DFT results

RuO2 [P42/mnm], +2% biaxial strain in the (001) plane, other dimensions held by PBEsol -> near-Fermi-level density of states (DOS, window half-width ≈ 0.2 eV) 0.627 states/eV per atom, strain energy 13.57 meV atom⁻¹, average in-plane normal stress (+ tensile, − compressive) 10.55 GPa
orthorhombic ordered BaZr₀.₅Ti₀.₅O₃ [Pmm2, #25] by PBE -> volume per atom 14.1 Å³ per atom
MoRu11 [R32] by PET-OMAD-S (machine-learned potential) -> bulk modulus B 320 GPa
HfSiO4 [P-421m], at 2.5 GPa by PBE0@PBE -> calculated minimum direct band gap 5.869 eV
KI [Fm-3m] by B3PW91 -> calculated minimum direct band gap 5.388 eV [experimental value: band gap 6.2 eV (rocksalt)]
hexagonal PbZnTe₂ [P6̄m2, #187], at 0.5 GPa by PBE+D3(BJ) -> volume per atom 35.3 Å³ per atom
orthorhombic ordered Sn₀.₂₅Si₀.₇₅O₂ [Cmmm, #65], on the lattice of GeSi3O8 by PBEsol -> directionally averaged hole effective mass (harmonic mean) 1.260 m₀
wurtzite MgO by PBEsol -> C33 105.1 GPa, C44 61.64 GPa, VRH Poisson's ratio 0.339, isotropic aggregate VP 7.717 km s⁻¹, S-wave velocity of the polycrystalline material 3.808 km s⁻¹, Debye temperature from elastic constants 558.5 K [experimental value: MgO (Fm-3m): longitudinal speed of sound 9.771 km/s (polycrystal, 99.95% dense, 295 K, ultrasonic interferometry), transverse speed of sound 6.03 km/s, Debye temperature 950 K (from elastic constants, approximate value); MgO (cubic, Fm-3m): Poisson's ratio 0.18]
orthorhombic ordered Ba₀.₅Sr₀.₅HfO₃ [Amm2, #38], -1% biaxial strain in the (001) plane by LDA -> calculated energy gap 3.53 eV
trigonal MnVP₂ [P3̄m1, #164], on the lattice of MnVAs2 by AM05 -> near-Fermi-level density of states (DOS, window half-width ≈ 0.2 eV) 0.816 states/eV per atom, Fermi-surface average of vF 2.711 10⁵ m/s, spin polarization ratio near the Fermi energy -14.27 %, highest spin magnetic moment among all atomic sites 2.643 μB
orthorhombic IrCu₂Al₃ [Fmm2, #42], at 1.5 GPa by PET-MAD-S 1.6 (machine-learned potential) -> volume per atom 13.6 Å³ per atom
rhombohedral ordered In₀.₅Al₀.₅N [R3̄m, #166], +1% biaxial strain in the (0001) plane by PBEsol -> total (electronic + ionic) dielectric constant 31.2